Experimentally, unstrained CdGeP2 (I-42d) has a volume of 22.15 Å³/atom (diffraction).
Task: estimate the MACE-MPA-0 (machine-learned potential) result for chalcopyrite cadmium germanium diphosphide (-1% isotropic strain within the (110) plane).
Answer: volume per atom 23.0 Å^3/atom

Task: estimate the HSEsol result for Sr2YS3 (space group P-3m1) (on the lattice of Ca2YS3).
Answer: N(E) within ~0.2 eV of EF 0.196 states/eV per atom

Q: What does vdW-DF2 give for Na3S2Se2Ta (space group Fmm2, orthorhombic)?
A: The CBM effective mass is 1.56 m0.

Q: What does DFT-PBEsol give for AlC2Hf (space group P4/mmm, tetragonal) (-1.2% uniaxial strain parallel to [001])?
A: The wavenumber of the lowest-lying optical phonon at the Brillouin zone centre (negative if imaginary) is 174.5 cm-1.